DFT results

* O8Pt3Rh (space group P2/m, monoclinic): r²SCAN net magnetization 0.08 μB/atom
* NbSe8Ta2W (space group P2/m, monoclinic): PET-MAD-S 1.6 (machine-learned potential) lowest Γ-point phonon frequency excluding acoustic modes (imaginary reported as negative) 48.49 cm⁻¹
* Al2NP (space group R3m, rhombohedral): PET-OMat-S (machine-learned potential) lowest Γ-point phonon frequency excluding acoustic modes (imaginary reported as negative) 156.6 cm⁻¹
* B4CoFe3 (space group Imm2, orthorhombic): MACE-MPA-0 (machine-learned potential) bulk elastic modulus 253 GPa
* K2N6NiO12Sr (space group Fm-3, cubic), at 1.5 GPa: r²SCAN net magnetization 0.09 μB/atom
* CsO3TlV (space group Cmcm, orthorhombic): PBE+U heat of formation -2.00 eV atom⁻¹
* Fe7Co (space group P-6m2), at 4 GPa: GGA-PBEsol density of states N(E) averaged over approximately E_F ± 0.2 eV 1.249 states/eV per atom
* Bi2GaO6Sc (space group R3, rhombohedral), on the lattice of ScBi2AlO6: GGA-PBEsol calculated direct gap E_g,dir 3.076 eV
* FeH6Pb2 (space group Fm-3m, cubic): GGA-PBE ν_VRH 0.417
* NbWS2Se2 (space group P-6m2): PBE+D3(BJ) heat of formation -0.86 eV atom⁻¹
* beta-tin germanium (space group I4_1/amd, tetragonal): GGA-PBE density of states N(E) averaged over approximately E_F ± 0.2 eV 0.417 states/eV per atom, ⟨v_F⟩ 13.08 10⁵ m/s
* MnPd2Zn (space group Pmmm, orthorhombic): GGA-PBE calculated band gap 0.00 eV
* Sn4PbSi3 (space group Pmm2): r²SCAN calculated density 5.380 g/cm³, average nearest-neighbor distance 2.617 angstrom, a-axis length 4.329 angstrom, unit cell dimension b 4.359 angstrom, cell parameter along the c axis 12.54 angstrom, average Pb-site bond length (4 nearest neighbors) 2.843 angstrom
* CoMnNi5Pt (space group Pmmm, orthorhombic): GGA-PBE a-axis length 3.651 angstrom, unit cell dimension b 5.087 angstrom, cell parameter along the c axis 5.107 angstrom, calculated density 10.55 g/cm³, average nearest-neighbor distance 2.530 angstrom, shortest center-to-vertex distance in the Ni coordination polyhedron 2.517 angstrom
* lead chloride (PbCl2), 2D form: GGA-PBE lowest Γ-point phonon frequency excluding acoustic modes (imaginary reported as negative) 71.90 cm⁻¹
* C3Ge3Si4Sn2 (space group P3m1, trigonal): WC density of states N(E) averaged over approximately E_F ± 0.4 eV 0.219 states/eV per atom
* AsGa4P2Sb (space group I-4, tetragonal): GGA-PBE m_e* 0.07 m_0
* LiAg2VO4 (space group Pmn21): r²SCAN maximum local spin moment 0.000 μ_B
* Si4TiW (space group F222, orthorhombic), +1.6% biaxial strain in the (001) plane: RPBE calculated band gap 0.00 eV
* MoTaW2 (space group P2/m, monoclinic): EAM (force field) isotropic shear modulus μ (Hill approximation) 122.8 GPa, Hill-averaged Young's modulus 319.1 GPa, ν_VRH 0.299, longitudinal wave speed c_L in a polycrystal 5.107 km s⁻¹, isotropic aggregate V_S 2.733 km s⁻¹, elastic Debye temperature θ_D 358.6 K
* Sn5C3Ge2 (space group P3m1): PET-MAD-S 1.6 (machine-learned potential) elastic stiffness c44 7.36 GPa, ν_VRH 0.321, longitudinal wave speed c_L in a polycrystal 3.218 km s⁻¹, isotropic aggregate V_S 1.651 km s⁻¹, elastic Debye temperature θ_D 199.7 K
* Cu2LaO4Sc (space group C2/m, monoclinic): GGA-PBE average Sc-site bond length (6 nearest neighbors) 2.185 angstrom
* cubic iron(II,III) oxide, -1% uniaxial strain along [001]: LDA net magnetization 0.57 μB/atom; vs lab value: unstrained Fe3O4 (Fd-3m): saturation moment per atom 0.586 μB (approximate)
* β-Si3N4 (space group P63/m): GGA-PBE (remark: without LO-TO splitting) maximum zone-center phonon frequency (no LO-TO splitting) 1028 cm⁻¹; vs lab value: highest zone-centre phonon 1047 cm⁻¹ (Raman)